HSE06@PBE gives a Ga3PAs2(010) slab (space group Imm2, #44) (6.0 Å film) a theoretical electronic band gap of 1.05 eV.
PBE+D3 gives an ordered Ga0.4Al0.6P0.4As0.6(010) slab (space group Cm, #8) (7.9 Å film) a theoretical electronic band gap of 1.17 eV.
Measurements on MoSSe (P3m1) find a band gap of 1.96 eV (film, 1 layer, 13 K, scanning tunnelling spectroscopy). LDA (VWN) gives a sheet of 3R-MoSSe (space group R3m) (1 layer) a theoretical electronic band gap of 1.68 eV.
DFT (PBEsol) gives Co3Ir (space group Pm-3m) a theoretical electronic band gap of 0.00 eV.